DFT results

DFT-LDA gives rh-In$_{2}$O$_{3}$ a volume of 12.6 Å³/atom. In experiments on it, the volume is 12.61 Å³/atom (diffraction). optB88-vdW gives Mo$_{3}$VSe$_{8}$ (molybdenum vanadium selenide) (Pmm2) (sheared by +4.5% between the [001] and [010] axes) a computed band gap of 0.00 eV. SevenNet-l3i5 (machine-learned potential) gives cubic ScPb$_{2}$TaO$_{6}$ (Fm$\bar{3}$m) a volume of 13.8 Å³/atom. HSE06 hybrid DFT predicts that ordered Ge$_{0.25}$Si$_{0.75}$O$_{2}$ (C2) has a computed band gap of 6.56 eV.